First-principles data

Ti2CN in P4/mmm by WC -> density of states within about 0.4 eV of the Fermi level 0.290 states/eV per atom
Hg4SeTe3 in Pmm2 by PET-OMat-S (machine-learned potential) -> bulk modulus 34 GPa
SrCaC2O6 in R-3 by MACE-MPA-0 (machine-learned potential) -> volume 13.7 Å³ per atom [experiment: SrCaC2O6 (Pmc21): volume = 12.24 Å³/atom (diffraction)]
RbAuI3 in C2/m by DFT-PBEsol -> hole mass (harmonic mean over directions) 0.265 m_e
Ta3Ge2Si4, (001)-oriented film, ~13 Å thick ({0001} of the parent hexagonal lattice), outermost Si replaced by Pt by DFT-PBEsol -> work function 4.95 eV
indium(III) telluride in R-3m, freestanding sheet, 1-layer slab by PBE+D3(BJ) -> mean distance to the nearest neighbour 2.922 Å, height between the outermost atoms 7.049 Å, lattice constant a 4.194 Å
strontium hydride fluoride in F-43m by PBE+D3(BJ) -> energy of mixing from SrF2 and SrH2 in the Fm-3m structure 4.300 meV/atom
Ge2PBr in Pmn21 by rev-vdW-DF2 -> hole mass (harmonic mean over directions) 0.425 m_e
hafnia in C2/m by DFT-PBE -> calculated smallest direct gap 5.149 eV [experiment: HfO2 (monoclinic, P21/c): smallest direct gap = 5.61 eV (powder, 300 K, diffuse reflectance)]
MnCoB4 in Pmm2, (110) surface, 4.7 Å film by DFT-PBEsol -> surface energy 2.72 J/m²
Ga2Al3Sb5(100) in C2, t_film = 19.4 Å by DFT-PBEsol -> calculated smallest direct gap 0.594 eV
AlInP2 in P-4m2 by DFT-r2SCAN -> calculated band gap 1.91 eV [experiment: Al0.5In0.5P (alloy, F-43m): smallest direct gap = 2.69 eV (film, 5 K)]
AlCl3 in C2/m, neutral Cl vacancy (site 2 of 2), under +2.4% of biaxial strain in the (001) plane, 32-atom cell by PBE+D3(BJ) -> net spin moment of the cell 1 μB, largest spin moment on one atom 0.092 μB
GeSi4C4Sn in Cm, neutral Ge on the C site (Ge_{C}) (site 3 of 4), supercell of 30 atoms by DFT-PBEsol -> density of states within about 0.4 eV of the Fermi level 0.160 states/eV per atom
GeSb2Se4 in R3m, freestanding sheet, 1-layer slab by r2SCAN+rVV10 (remark: doubtful) -> electron affinity 4.71 eV
monoclinic gallium(III) oxide(001), t_film = 16.8 Å by DFT-r2SCAN -> electron affinity 5.17 eV [experiment: Ga2O3 (C2/m): electron affinity = 4 eV (approximate)]
In4Se3S in Cm by HSE06@PBE -> calculated smallest direct gap 1.032 eV
CoPt2Ni(110) in Pmmm, t_film = 6.5 Å by DFT-PBE -> surface energy 1.72 J/m²
Ti in Fm-3m by WC -> volume 16.8 Å³ per atom [experiment: Ti (P63/mmc): volume = 17.66 Å³/atom (diffraction)]
strontium disilicide(11-20) in P-3m1, t_film = 9.9 Å by DFT-PBE -> work function 3.49 eV
Ga3Al2PSb3As in Cm by DFT-PBE -> mean distance from As to its 4 nearest neighbours 2.512 Å, mean distance from Sb to its 4 nearest neighbours 2.668 Å
RhAuPb4 in I422 by DFT-PBE -> density of states within about 0.2 eV of the Fermi level 0.537 states/eV per atom
SnGe2N4 in P2_1/m by SevenNet-l3i5 (machine-learned potential) -> volume 14.2 Å³ per atom
FeNiB2(010) in Pmc2_1, t_film = 7.9 Å by DFT-r2SCAN (remark: doubtful) -> density of states within about 0.2 eV of the Fermi level 0.744 states/eV per atom